Computed values

TASK gives Sr3TiFe2O9 (space group P4/mmm, no. 123) (under uniaxial strain of -0.8% in the [110] direction) a net magnetization of 0.53 μB per atom. DFT (r2SCAN) predicts that Pb4ZnS4Se (space group R3m, no. 160) has a harmonic mean of the directional hole effective masses of 0.415 m₀. SevenNet-0 (machine-learned potential) predicts that In2Si2O7 (space group P21/m, no. 11) has an atomic volume of 12.3 A^3/atom. When In2Si2O7 (C2/m) is measured, the volume is 11.89 Å³/atom (300 K, diffraction). DFT (PBEsol) predicts that CO2 (space group C2/m, no. 12) (remark: doubtful) has a harmonic mean of the directional hole effective masses of 1.993 m₀. PBEsol+SOC gives Cr4Zn2CS (space group P-3m1, no. 164) (remark: not the ground state) a net magnetization of 0.29 μB per atom. r2SCAN+D3(BJ) predicts that C13H10N4O5 (space group C2) (+3% biaxial strain in the (010) plane) has an atomic volume of 9.9 A^3/atom. Experiment gives unstrained C13H10N4O5 (C2) a volume of 9.89 Å³/atom (120 K, diffraction). DFT (LDA) predicts that InSbSeTe2 (space group R3m) (at 6 GPa) has an atomic volume of 25.4 A^3/atom. DFT (r2SCAN) predicts that Hf2CAs (space group P63/mmc) (+2% biaxial strain in the (0001) plane) has an atomic volume of 16.3 A^3/atom. GW (G₀W₀@r2SCAN) gives a nanosheet of InCl3 a theoretical band gap of 7.38 eV. hybrid DFT (HSE06) gives Ti4C3O (space group R-3m, no. 166) an electronic DOS in a window of about ±0.2 eV centered on the Fermi energy of 0.282 states/eV per atom. hybrid DFT (HSE06) gives TlNaBi2Ti4O12 (space group Amm2) a formation energy from the elements of -2.43 eV/atom. DFT (PBEsol) predicts that SnSi2O6 (space group C2, no. 5) has an atomic volume of 14.1 A^3/atom. GW (G₀W₀@HSE06) gives hexagonal SrNiO3 (space group P63/mmc, no. 194) a theoretical direct band gap of 3.997 eV and a median of the optical transition energies of 6.335 eV. rSCAN predicts that Cs3TaS4 (space group I-42m, no. 121) has a formation energy from the elements of -1.39 eV/atom. r2SCAN+rVV10 gives HfZr2SnTe8 (space group P2/m, no. 10) a formation energy from the elements of -0.79 eV/atom. hybrid DFT (HSE06) predicts that AuPd2CuSn2 (space group P3m1) (+1% uniaxial strain along [1-100], other dimensions held) has a theoretical band gap of 0.00 eV.